Crystal	Space group	System	Theory	Remark	Result	experimental value
LiCuFeSnS4	I-4	gap: HSE06	Meep, on r2SCAN with the gap of HSE06	-	reticle-induced offset in best focus between two pitches 12.5 nm; image contrast of the mask's dense lines 100 %	-
calcium copper oxide (CaCu3O4)	Pm-3n	-	r2SCAN+U	-	ΔH_f -1.4 eV atom⁻¹	-
Tl2SrSb4Si4O20	Pc	-	r2SCAN+rVV10	-	volumetric mass density 5.31 g/cm3; energy relative to competing phases 34 meV per atom; cohesive energy (E_coh) 5.27 eV atom⁻¹	-
rubidium copper selenide (Rb3Cu5Se5)	C2221	wavelength: 2480, thickness: 10	PBEsol, from the optical spectrum	-	Drude plasma frequency 2.77 eV	-
CeCmO4	P4/nmm	-	DFT-r2SCAN	the magnetic order is undecided	maximum local moment m_max 5.90 μB; magnetization 0.88 T; absolute spin polarisation at the Fermi level 100 %; E(lowest non-FM order) − E(FM) 0.0 meV per magnetic atom	-
K2MnV2O7	P42/mnm	-	r2SCAN+rVV10	-	bulk modulus B_0 40 GPa	-
gallium aluminum oxide (GaAl3O6)	R3	-	DFT-HSE06	-	volume per atom 9 Å3/atom	-
(2-1-11)-oriented CsTlBa2V2O8 surface	P3	-	DFT-r2SCAN	-	specific surface energy 0.5 J/m2	-
rock-salt scandium nitride	-	-	r2SCANh	-	theoretical energy band gap 0.9 eV	band gap = 0.9 eV
PbPt2GaAl3O11	P63mc	-	DFT-r2SCAN	-	net magnetic moment μ 0.0 μ_B/atom	-
Na2ZnSn5	C2	-	DFT-r2SCAN	-	ΔH_f -0.2 eV atom⁻¹	-
zinc-blende AlP	F-43m	-	full matrix elements in PBEsol, on HSE06's bands	-	mobility of electrons from a full-matrix-element calculation 600 cm²/(V s)	-
barium copper tin oxide (BaCu3Sn4O12)	Im-3	-	r2SCAN+U	-	volume per atom 12 Å3/atom	-
Ba2PbBiO6	R-3	-	r2SCAN+rVV10, for the best-conducting or the mean polarisation	-	photon energy at which the imaginary part of the interband dielectric function reaches 1 (highest-conductivity polarization or polarization average) 0.57 eV; energy of the first plasmon for the polarisation of highest conductivity or averaged over polarisations 1.58 eV	-
Y2Si7O2	R-3m	-	DFT-r2SCAN	-	volumetric mass density 3.31 g/cm3; energy relative to competing phases 7 meV per atom; cohesive energy (E_coh) 5.52 eV atom⁻¹	-
ZnSi2CN2	I-4m2	-	DFT-r2SCAN	-	volume per atom 10 Å3/atom	-
strontium ruthenium oxide (Sr5Ru2O9)	I4/mmm	(001) slab	DFT-r2SCAN	-	WF 2.4 eV	-
strontium magnesium silicide (Sr3Mg6Si5)	P63/m	(11-22) slab	DFT-r2SCAN	may be polar	specific surface energy 0.8 J/m2	-
potassium molybdenum sulfide (KMoS)	P63/m	-	DFT-r2SCAN	-	root mean square Fermi velocity 4.39 10⁵ m/s; ħω_p,a 0.65 eV; b-axis plasma energy ħω_p 0.65 eV; plasma frequency ω_p along c 3.51 eV	-
Ag3Ir5S9	R-3	-	DFT-HSE06	-	ΔH_f -0.5 eV atom⁻¹	-
Cs6BeBi2Te	R-3m	(0001) surface	r2SCAN+rVV10	-	specific surface energy 0.2 J/m2	-
Ca3Fe7Si6O24	C2	-	r2SCAN+U	without LO-TO splitting	top zone-centre optical mode 1003 1/cm	-
AgInS2	P-4m2	-	r2SCAN+rVV10	-	volume per atom 24 Å3/atom	AgInS2 (R-3m): volume = 19.76 Å³/atom (diffraction)
magnesium zinc telluride (MgZn3Te4)	I-42m	-	r2SCAN's bands fitted to HSE06's (with spin-orbit coupling)	-	E_g used (HSE06+SOC) 2.17 eV	-
PbAl2O4	Ama2	-	DFT-r2SCAN	-	volumetric mass density 5.42 g/cm3; cohesive energy (E_coh) 5.77 eV atom⁻¹	PbAl2O4 (P21): density = 5640 kg/m³
Tm4HfN5	I4/m	-	DFT-r2SCAN	4f moments left out	net magnetic moment μ 0.0 μ_B/atom	-
Rb-Au-Zn compound Rb3Au3Zn4	P-3m1	(11-26) slab	DFT (LDA)	-	WF 3.1 eV	-
KSbTe2	R-3m	-	r2SCAN+rVV10	-	modulus of elasticity in shear 18 GPa; Young's modulus of elasticity 46 GPa	-
indium protactinium oxide (InPaO4)	P4/mmm	-	DFT-HSE06	-	theoretical energy band gap 3.3 eV	-
Sc4BC4	I4/mmm	spin-orbit: if heavy	DFT-r2SCAN	-	Allen–Dynes logarithmic average frequency 40.4 meV; λ⟨ω²⟩ (r2SCAN, with any SOC correction) 650 meV²	-
TiSn	P63/mmc	(10-11) surface	DFT-r2SCAN	-	WF 4.4 eV	-
Zr-Co-In compound ZrCoIn	P-62m	-	DFT-r2SCAN	the magnetic order is undecided	maximum local moment m_max 1.36 μB; magnetization 0.08 T; absolute spin polarisation at the Fermi level 11 %; E(lowest non-FM order) − E(FM) -61 meV per magnetic atom	-